When Heusler MnNi2Ge (+3% [001] uniaxial strain) is calculated with optB88-vdW, the net spin moment is 0.93 μ_B/atom.
We ran DFT (PBEsol) on MnPtNi2 (space group Pmm2) (+2% biaxial strain in the (001) plane) and found that its net spin moment is 1.29 μ_B/atom.
When BiFeO3 (bismuth iron oxide) (space group R3m, #160) is calculated with revTPSS, the net spin moment is 0.00 μ_B/atom. When BiFeO3 (perovskite) is measured, the saturation moment per atom is 0.01 μB (in a saturating field, 5 K, weak ferromagnetism of canted antiferromagnet, epitaxial film, SQUID magnetometry).
When HfW2VO8 (space group P-4m2) (on the lattice of HfTi2VO8) is calculated with DFT (PBEsol), the net spin moment is 0.06 μ_B/atom.
We ran DFT (PBEsol) on ilmenite-type MnGeO3 (space group R-3) and found that its net spin moment is 0.00 μ_B/atom.
We ran DFT (PBE) on Mo3VS4Se4 (space group P3m1, #156) and found that its net spin moment is 0.07 μ_B/atom.
We ran DFT (r2SCAN) on NbVSe5 (space group Cm) and found that its net spin moment is 0.13 μ_B/atom.
When CrZrO3 (chromium zirconium oxide) (space group Pnma, #62) is calculated with DFT (LDA) (remark: not the ground state), the net spin moment is 0.80 μ_B/atom.
When FeGa2Te4 (iron gallium telluride) (space group P-42m, #111) (external pressure of 1.5 GPa) is calculated with DFT (PBEsol), the net spin moment is 0.00 μ_B/atom.
We ran DFT (r2SCAN) on NaNi2 (space group Fd-3m) (remark: doubtful) and found that its net spin moment is 0.42 μ_B/atom.
When intermetallic PdCuCo4 (space group P4/mmm, #123) is calculated with DFT (PBE), the net spin moment is 1.33 μ_B/atom.
When LiAsCr4O8 (space group I-4m2, #119) (ε_biax = +1% in the (001) plane) is calculated with vdW-DF, the net spin moment is 0.00 μ_B/atom.
When intermetallic FeCoNi (space group Imm2, #44) (-1% [010] uniaxial strain) is calculated with DFT (PBEsol), the net spin moment is 1.59 μ_B/atom. Experiment gives unstrained Fe0.3333Co0.3333Ni0.3333 (alloy, Fm-3m) a saturation moment per atom of 1.7 μB (5 K, SQUID magnetometry).
When intermetallic IrCo2 (space group P-3m1, #164) (ε_biax = -0.8% in the (0001) plane) is calculated with DFT (PBEsol), the net spin moment is 1.06 μ_B/atom.
We ran WC on Ti4CrAlN2 (titanium chromium aluminum nitride) (space group P-6m2, #187) (-0.5% [0001] uniaxial strain) and found that its net spin moment is 0.30 μ_B/atom.
We ran DFT (PBE) on MnSe (manganese selenide) (space group P6_3/mmc, #194) (in the NiSe lattice) and found that its net spin moment is 1.35 μ_B/atom.
When RuCo3Si4 (ruthenium cobalt silicide) (space group R3, #146) (ε_biax = -1% in the (0001) plane) is calculated with r2SCAN+rVV10, the net spin moment is 0.15 μ_B/atom.
We ran DFT (r2SCAN) on L10 FeNi (space group P4/mmm, #123) (+2% biaxial (001) strain at constant perpendicular cell length) and found that its net spin moment is 1.76 μ_B/atom. As measured, unstrained Fe0.5Ni0.5 (alloy, Fm-3m) has a saturation moment per atom of 1.56 μB (single crystal, 300 K, disordered, volume magnetization).
When TiBiFe2O6 (titanium bismuth iron oxide) (space group R3, #146) (-2.25% [0001] uniaxial strain) is calculated with DFT (PBE) (remark: not the ground state), the net spin moment is 0.90 μ_B/atom.
When intermetallic CoNiCu (space group P3m1, #156) (-1.6% [11-20] uniaxial strain) is calculated with DFT (PBE), the net spin moment is 0.73 μ_B/atom.
When Fe2RhAl (space group P4/mmm) is calculated with DFT (PBE), the net spin moment is 1.14 μ_B/atom.
When intermetallic PtNi3 (space group Cmmm, #65) (shear strain of +1.5% between the [010] and [100] directions) is calculated with DFT (PBE), the net spin moment is 0.57 μ_B/atom. As measured, unstrained Ni0.75Pt0.25 (alloy) has a saturation moment per atom of 0.44 μB.
When a two-dimensional structure of VSe2 (vanadium selenide) (in the NbSe2 lattice) is calculated with DFT (LDA), the net spin moment is 0.08 μ_B/atom.
We ran DFT (r2SCAN) on Ni3Pd (space group Fm-3m) and found that its net spin moment is 0.60 μ_B/atom. Experiment gives Ni0.75Pd0.25 (alloy, Fm-3m) a saturation moment per atom of 0.59 μB.